Simulation summary

derived from G0W0 from HSE06 predicts that Rb3SeS2 (space group Immm, no. 71) (start: HSE06) has a band gap increase from HSE06 to G0W0 of 1.66 eV.
r2SCAN meta-GGA predicts that Ni16O31F (space group P3m1, no. 156) has a centroid of the occupied nickel d states of -3.76 eV.
Slack's formula on r²SCAN's elastic constants gives Re4Al6La6Sr6Ba3O35 (space group Immm, no. 71) a κ_lat at 300 K from Slack's equation of 5.0 W/m-K.
r2SCAN meta-GGA predicts that ReNbBiO6 (010) (space group P2_1/c, no. 14) has a specific surface energy of 1.16 J/m2.
r2SCAN meta-GGA gives InGe3N5 (space group Cc, no. 9) a formation energy from the elements of -0.02 eV atom⁻¹.
r2SCAN meta-GGA gives Mn3Fe (space group P4/mmm) a net magnetization of 1.24 μB per atom.
HSE06 hybrid DFT gives SnCaN2 (space group R-3m, no. 166) a calculated smallest direct gap of 2.83 eV. In the lab, it shows a band gap of 2.3 eV (UV-vis diffuse reflectance).
r²SCAN+rVV10 gives PdP (space group Pnma, no. 62) (NM calculation) a formation energy from the elements of -0.28 eV atom⁻¹.